Computed values

ordered Hf₀.₂₅Ti₀.₇₅O₂ in #8
functional: DFT-HSE06
calculated band gap: 4.5 eV

AgSbSe in #62
functional: r²SCAN+rVV10
density: 5.91 g/cm³
energy above competing phases: 70 meV/atom
cohesive energy: 2.98 eV/atom

ScTi15O32 in Amm2
functional: r²SCAN+U
remark: the magnetic order is undecided
net magnetic moment: 0.0 μB/atom

Cu₂₁Mn₃Si₃O₁₂(PO₄)₅ in #143
functional: DFT-r2SCAN
density: 5.00 g/cm³
energy above competing phases: 140 meV/atom
cohesive energy: 4.75 eV/atom

Sc₇Hg₄B₁₂ in #164
functional: DFT-r2SCAN
mean surface energy of the equilibrium shape: 0.75 J/m²
share of the equilibrium shape on its main form of face: 73 %
flatness of the equilibrium shape: 5.49
elongation of the equilibrium shape: 1
formation energy of a 5 nm particle: -0.605 eV per atom

RaLa₂O₄ in #62, ion: Cu, by: interstitial, directions: 1
functional: a search for hops corrected in HSE06 (with a learned potential, which alone relaxed some or all structures)
migration barrier for interstitial Cu along the easiest path, by HSE06: 1.17 eV

Cu₂Sc₂O₅ in #33, (001) surface
functional: r²SCAN+U+rVV10
surface energy: 1.6 J/m2

TbNi4B in P6/mmm, interstitial C
functional: DFT-r2SCAN
remark: 4f moments left out
binding energy of one added C atom: -1.16 eV
volume that one added C atom takes up: 9.0 Å³
change of the cell's net moment with one C atom added: 0.00 μB

Sr₃SnSe₄ in #217, As(Se) center
functional: the study of a defect in HSE06 (with r²SCAN's lattice and size correction)
defect's donor level by HSE06, below the conduction-band bottom: 2.22 eV
defect's acceptor level by HSE06, above the valence-band top: 0.43 eV
defect's deepest level by HSE06, from the nearer band edge: 0.43 eV

K₂ScSbSe₄ in #166, (011̄8) surface
functional: r²SCAN+rVV10
ionization energy: 4.3 eV

sphalerite-type CdTe, Hᵢ center
functional: DFT-r2SCAN
binding energy of one added H atom: -1.96 eV
volume that one added H atom takes up: 19.2 Å³
change of the cell's net moment with one H atom added: 0.73 μB

CsTa5W2Si14N28 in Pm
functional: DFT-r2SCAN
net magnetic moment: 0.0 μB/atom

HoGaPO in #194
functional: DFT-HSE06
remark: 4f levels left out
calculated least direct gap: 2.70 eV
calculated band gap with spin-orbit coupling: 2.07 eV

Zr₃N₄ in #214
functional: DFT-r2SCAN
volume: 14 Å³/atom
lab value: Zr3N4 (I-43d): volume = 10.94 Å³/atom (diffraction)

Hf₆Pb₃C₄ in #194
functional: DFT-r2SCAN
density: 12.57 g/cm³
energy above competing phases: 34 meV/atom
cohesive energy: 6.70 eV/atom
states at Fermi level: 0.43 per eV per atom

CaAu₂Ge₂ in #139, (112) surface
functional: DFT-r2SCAN
surface energy: 0.7 J/m2